As measured, GaS (3-layer polytype, R-3m) has a band gap of 2.55 eV (film, room-temperature photoluminescence). With DFT-LDA, we obtain for lithium incorporated on the gallium sublattice (LiGa) in rhombohedral GaS (R-3m) (1 of 14 replaced) a theoretical largest energy gap near the Fermi level of 0.631 eV and a theoretical HOMO-LUMO gap of 0.631 eV.

As measured, undoped MgSiO3 (enstatite, Pbca) has a band gap of 8.8 eV (300 K, normal-incidence specular reflectance). Calculations on Sb substituting for Si in high-pressure clinoenstatite (MgSiO3) (C2/c) (12.5% Sb) with WC yield a theoretical largest energy gap near the Fermi level of 2.540 eV and a theoretical HOMO-LUMO gap of 0.332 eV.

Experimentally, MoO3 (Pnma) has an optical gap of 3.0 eV (optical absorption). Calculations on orthorhombic MoO3 with DD-r2SCANH yield a theoretical largest energy gap near the Fermi level of 3.856 eV and a theoretical HOMO-LUMO gap of 3.856 eV.

With DD-PBE0, we obtain for SnGe2Si13 (P-42m) a theoretical largest energy gap near the Fermi level of 0.709 eV and a theoretical HOMO-LUMO gap of 0.709 eV.